Simulation summary

BaSrAl$_4$S$_4$Se$_4$ (C222), at 4 gigapascals
functional: DFT-r2SCAN
volume: 24.2 Å³/atom

Ba$_2$Sr$_2$Zn$_4$Si$_3$Ge (I4mm)
functional: DFT-PBEsol
remark: doubtful
density of states within about 0.4 eV of the Fermi level: 0.204 states/eV per atom

Co$_2$PtNiAlSi (I2$_1$2$_1$2$_1$)
functional: DFT-PBEsol
calculated band gap: 0.00 eV

Ba$_2$YO$_3$F (P4/nmm)
functional: DFT-PBEsol
remark: without LO-TO splitting
top optical phonon: 566 cm-1

La2O (P4/mmm)
functional: DFT-HSE06
remark: doubtful: it includes the strain energy of another functional's geometry
energy of formation: -1.86 eV/atom

I$_4$BrCl (C2)
functional: rVV10
density: 4.488 g/cm³
mean distance to the nearest neighbour: 2.749 Å
lattice constant a: 26.16 Å
lattice constant b: 5.021 Å
lattice constant c: 7.049 Å
β of the conventional cell: 95.35 °

Ir$_4$Se$_3$SF$_4$ (R3m)
functional: PET-MAD-S 1.6+D3(BJ) (machine-learned potential)
shear modulus (Hill average): 26.89 GPa
Young's modulus (Hill average): 68.78 GPa
elastic constant C11: 145.9 GPa
elastic constant C12: 58.26 GPa
elastic constant C13: 21.72 GPa
elastic constant C33: 50.80 GPa

Ge$_8$SnSi (Cm)
functional: DFT-PBEsol
volume: 23.6 Å³/atom

Rh$_2$PdZn$_3$ intermetallic (P4/mmm), +1% (100) biaxial strain
functional: HSE12s
volume: 13.7 Å³/atom

B$_3$PAsSb (P3m1), at 4 gigapascals
functional: DFT-HSE06
calculated smallest direct gap: 2.452 eV

CuAg$_3$Si$_2$Se$_6$ (P1)
functional: DFT-PBEsol
remark: without LO-TO splitting
top optical phonon: 440 cm-1

KSe (P63/mmc), on the lattice of KTe
functional: Hartree-Fock
remark: without LO-TO splitting
top optical phonon: 273 cm-1

Mg$_2$SiO$_4$ (dimagnesium silicate) (Cmc2$_1$), +2.4% (001) biaxial strain
functional: r2SCAN+D3(BJ)
mean electronic relative permittivity: 3.115
long-wavelength refractive index (mean over directions): 1.765
experiment: unstrained Mg2SiO4 (olivine): refractive index = 1.65 (at 589 nm, mean index)

tantalum tungsten molybdenum nitride TaW$_2$MoN$_4$ (Amm2)
functional: DFT-PBEsol
remark: without LO-TO splitting
top optical phonon: 622 cm-1

InGaSSe (P6$_3$mc)
functional: rVV10
lowest optical phonon at the zone centre (negative if imaginary): 17.54 cm⁻¹

In$_3$Ga$_2$P$_2$Sb$_3$ (C2), +1.6% (010) biaxial strain
functional: DFT-r2SCAN
longest distance from Sb to its first shell of neighbours: 2.843 Å
strain normal to the (010) plane: -1.590 %

scheelite-type calcium molybdenum oxide (I4$_1$/a), +2% (001) biaxial strain
functional: RS-DDH
calculated band gap: 5.84 eV
experiment: unstrained CaMoO4 (tetragonal scheelite, I41/a): band gap = 4.5 eV (single crystal, optical absorption)

TiPt$_3$In$_2$ intermetallic (P4/mmm)
functional: DFT-PBEsol
energy of formation: -0.60 eV/atom

YNi$_2$Ga$_4$ intermetallic (I4/mmm)
functional: SevenNet-l3i5 (machine-learned potential)
shear modulus (Hill average): 21.62 GPa
Young's modulus (Hill average): 60.32 GPa
elastic constant C11: 132.3 GPa
elastic constant C12: 103.2 GPa
elastic constant C13: 58.82 GPa
elastic constant C33: 155.9 GPa

Li3N (Pm-3m)
functional: r2SCAN0
calculated band gap: 2.60 eV
experiment: Li3N (P6/mmm): band gap = 2.2 eV (300 K)

Cu2ZnGeSe2S2 (C2)
functional: DFT-r2SCAN
density: 5.038 g/cm³
mean distance to the nearest neighbour: 2.309 Å
lattice constant a: 12.16 Å
lattice constant b: 5.419 Å
lattice constant c: 5.433 Å
β of the conventional cell: 116.2 °

SiGeO$_4$ (P1), -0.5% (100) biaxial strain
functional: DFT-PBEsol
energy relative to the unstrained cell: 0.177 meV/atom
mean in-plane stress, positive in tension: -0.430 GPa

LaPdGe$_2$Si (I4mm), +2% (100) biaxial strain, out-of-plane dimension fixed
functional: MS2
density of states within about 0.2 eV of the Fermi level: 0.258 states/eV per atom

strontium thallium indium bromide Sr$_2$TlInBr$_6$ (R3)
functional: G0W0+BSE
refractive index at 589 nm with excitons: 2.030